First-principles data

Task: estimate the hybrid DFT (HSE06) result for P substituting for Sn in ilmenite CdSnO3 in R-3 (1 in 8).
Answer: calculated largest energy gap near the Fermi level 2.411 eV and calculated electronic gap between occupied and empty levels 0.000 eV
Measurements on undoped CdSnO3 (ilmenite, R-3) find a band gap of 3.07 eV.

Task: estimate the B1WC result for a neutral native Sr interstitial in Sr4N2BrI in R-3m (32-atom cell).
Answer: calculated largest energy gap near the Fermi level 1.752 eV, calculated electronic gap between occupied and empty levels 0.000 eV, M_tot per cell 2 Bohr magnetons and max. atomic spin moment ms 0.246 Bohr magnetons

Task: estimate the hybrid DFT (HSE06) result for a neutral O vacancy in CuAcTeO6 in P312 (27-atom cell).
Answer: calculated largest energy gap near the Fermi level 2.411 eV

Q: What does DFT (LDA) give for Zn substituting for Ga in GaAl3P3Sb in P3m1 (1 in 4) (remark: doubtful)?
A: The calculated largest energy gap near the Fermi level is 0.246 eV.

Task: estimate the DFT (r2SCAN) result for a neutral Ga vacancy (site 1 of 2) in Ga5AlAs6 in P31m (36-atom cell).
Answer: calculated largest energy gap near the Fermi level 0.978 eV and calculated electronic gap between occupied and empty levels 0.000 eV

Task: estimate the optB88-vdW result for a neutral Sn vacancy (4-fold site) in SnZnMgO4 in Cm (28-atom cell).
Answer: calculated largest energy gap near the Fermi level 0.938 eV and calculated electronic gap between occupied and empty levels 0.000 eV

Q: What does vdW-DF3-opt1 give for Rb substituting for K (site 2 of 3) in WK3O3F3 in R3 (1 in 12)?
A: The calculated largest energy gap near the Fermi level is 4.525 eV and the calculated electronic gap between occupied and empty levels is 4.525 eV.
Experiment gives undoped WK3O3F3 (monoclinic, Cm) a band gap of 4.3 eV (298 K, minimum energy of interband transitions).

Q: What does hybrid DFT (HSE06) give for a neutral Cu vacancy in Cu2Li2TeO6 in C2/m (33-atom cell) (remark: doubtful)?
A: The calculated largest energy gap near the Fermi level is 1.270 eV.

Task: estimate the DFT-PBEsol result for Ru substituting for Gd in hexagonal Gd2O3 in P-3m1 (1 in 12).
Answer: calculated largest energy gap near the Fermi level 1.253 eV and calculated electronic gap between occupied and empty levels 0.000 eV
Measurements on undoped Gd2O3 (bixbyite, Ia-3) find a band gap of 5.3 eV.

Task: estimate the DD-RSH-CAM result for a neutral H vacancy (site 2 of 2) in CsH4MnO2F4 in C2/c (24-atom cell) (remark: doubtful).
Answer: calculated largest energy gap near the Fermi level 7.272 eV

Q: What does DD-RSH-CAM give for a neutral O vacancy (site 5 of 8) in Ga2Cd3GeO8 in Cm (28-atom cell)?
A: The calculated largest energy gap near the Fermi level is 2.583 eV and the calculated electronic gap between occupied and empty levels is 2.583 eV.

Task: estimate the WC result for a neutral P vacancy (site 2 of 5) in Al3GaInP5 in Cm (30-atom cell) (remark: doubtful: the moment doesn't fit the electron count, so bands are partly filled on this k-mesh).
Answer: calculated largest energy gap near the Fermi level 0.449 eV and calculated electronic gap between occupied and empty levels 0.000 eV

Q: What does DFT (r2SCAN) give for a neutral P-on-Sb antisite (site 1 of 3) in Ga6PAs2Sb3 in Cm (36-atom cell)?
A: The calculated largest energy gap near the Fermi level is 0.386 eV and the calculated electronic gap between occupied and empty levels is 0.386 eV.

Q: What does HSEsol give for MnHf2Ba3O9 in P-3m1?
A: The calculated largest energy gap near the Fermi level is 3.477 eV, the calculated electronic gap between occupied and empty levels is 3.477 eV and the max. atomic spin moment ms is 2.955 Bohr magnetons.

Q: What does HSEsol give for IGZO in R3m?
A: The calculated largest energy gap near the Fermi level is 2.851 eV and the calculated electronic gap between occupied and empty levels is 2.851 eV.
When InGaZnO4 (phase not stated) is measured, the band gap is 3.4 eV.

Q: What does hybrid DFT (HSE06) give for P substituting for Se (site 1 of 3) in PdSe6Cl2 in P21/c (1 in 24)?
A: The calculated largest energy gap near the Fermi level is 1.277 eV, the calculated electronic gap between occupied and empty levels is 1.277 eV, the M_tot per cell is 1 Bohr magnetons and the max. atomic spin moment ms is 0.344 Bohr magnetons.

Q: What does DD-PBE0 give for a neutral F interstitial in NaO in Cmce (32-atom cell)?
A: The calculated largest energy gap near the Fermi level is 4.821 eV, the calculated electronic gap between occupied and empty levels is 1.182 eV, the M_tot per cell is 1 Bohr magnetons and the max. atomic spin moment ms is 0.167 Bohr magnetons.

Task: estimate the HSEsol result for a neutral H interstitial in Cu2Ba3Rb2Sb2S10 in C2/m (38-atom cell).
Answer: calculated largest energy gap near the Fermi level 1.771 eV, calculated electronic gap between occupied and empty levels 0.318 eV, M_tot per cell 1 Bohr magnetons and max. atomic spin moment ms 0.169 Bohr magnetons

Task: estimate the DD-r2SCANH result for Sn substituting for Sb in Cd2RbCsSb2 in P-3m1 (1 in 8) (remark: doubtful: the run may have ended in a false, metastable or unconverged electronic or spin state).
Answer: calculated largest energy gap near the Fermi level 0.445 eV, calculated electronic gap between occupied and empty levels 0.000 eV, M_tot per cell 0.002 Bohr magnetons and max. atomic spin moment ms 0.001 Bohr magnetons

Q: What does DD-r2SCANH give for InKBr3 in P-3?
A: The calculated largest energy gap near the Fermi level is 4.761 eV and the calculated electronic gap between occupied and empty levels is 4.761 eV.

Task: estimate the hybrid DFT (HSE06) result for Ge substituting for O (next to 1 Sn and 2 Ti) in TiSn2O4 in P42/mbc (1 in 16).
Answer: calculated largest energy gap near the Fermi level 1.123 eV and calculated electronic gap between occupied and empty levels 1.123 eV
As measured, undoped TiSn2O4 (P42/mbc) has a band gap of 1.5 eV (powder, surface photovoltage spectroscopy).

Task: estimate the hybrid DFT (HSE06) result for Ti substituting for Hf in a sheet of hafnium disulphide (25% Ti).
Answer: calculated largest energy gap near the Fermi level 1.653 eV and calculated electronic gap between occupied and empty levels 1.653 eV

Q: What does r2SCAN+D3(BJ)-ATM give for As substituting for N in copper(I) tetracyanoborate in P-43m (1 in 16)?
A: The calculated largest energy gap near the Fermi level is 2.766 eV and the calculated electronic gap between occupied and empty levels is 2.766 eV.

Q: What does r2SCANh give for Pd substituting for Te (3-fold site) in rhombohedral arsenic(III) telluride (1 in 21)?
A: The calculated largest energy gap near the Fermi level is 0.255 eV and the calculated electronic gap between occupied and empty levels is 0.255 eV.
Experiment gives undoped As2Te3 (amorphous) an optical gap of 0.82 eV (298 K, Tauc extrapolation, optical absorption).

Task: estimate the r2SCANh result for As substituting for Bi in Na2InBiI6 in R3 (1 in 4).
Answer: calculated largest energy gap near the Fermi level 1.875 eV and calculated electronic gap between occupied and empty levels 1.875 eV

Task: estimate the hybrid DFT (HSE06) result for Cl substituting for F (next to 2 Li and 2 Mn) in MnLi2F5 in P-1 (1 in 20).
Answer: calculated largest energy gap near the Fermi level 3.710 eV, calculated electronic gap between occupied and empty levels 3.710 eV, M_tot per cell 0.000 Bohr magnetons and max. atomic spin moment ms 3.427 Bohr magnetons

Q: What does DFT (r2SCAN) give for neutral Cu on the Ta site in TaCuSrS4 in P21/m (28-atom cell)?
A: The calculated largest energy gap near the Fermi level is 1.895 eV and the calculated electronic gap between occupied and empty levels is 0.089 eV.

Q: What does hybrid DFT (HSE06) give for a neutral In vacancy (next to 4 Sb) in Al2In3AsSb4 in C2 (30-atom cell)?
A: The calculated largest energy gap near the Fermi level is 0.766 eV and the calculated electronic gap between occupied and empty levels is 0.000 eV.

Q: What does RS-DDH give for Sb substituting for S (site 2 of 5) in Zn7CdS5Se3 in P3m1 (1 in 15) (remark: doubtful: the k-mesh, or the interpolation on it, may be too coarse)?
A: The calculated largest energy gap near the Fermi level is 1.735 eV, the M_tot per cell is 0.000 Bohr magnetons and the max. atomic spin moment ms is 0.000 Bohr magnetons.

Task: estimate the hybrid DFT (HSE06) result for In substituting for Sn in Sn2Cd2PSb3 in C2 (1 in 8).
Answer: calculated largest energy gap near the Fermi level 0.279 eV and calculated electronic gap between occupied and empty levels 0.000 eV

Q: What does r2SCAN-L give for Ca substituting for Sn in 4H-tin(IV) sulfide in P63mc (1 in 8)?
A: The calculated largest energy gap near the Fermi level is 0.661 eV and the calculated electronic gap between occupied and empty levels is 0.000 eV.
When undoped SnS2 (4-layer polytype, P63mc) is measured, the band gap is 2.22 eV (optical absorption).

Q: What does hybrid DFT (HSE06) give for a neutral native P interstitial in AlIn5P3As3 in P1 (24-atom cell) (remark: doubtful: a missing or small moment may come from starting with too little spin, or none)?
A: The calculated largest energy gap near the Fermi level is 0.261 eV, the calculated electronic gap between occupied and empty levels is 0.000 eV, the M_tot per cell is 0.000 Bohr magnetons and the max. atomic spin moment ms is 0.000 Bohr magnetons.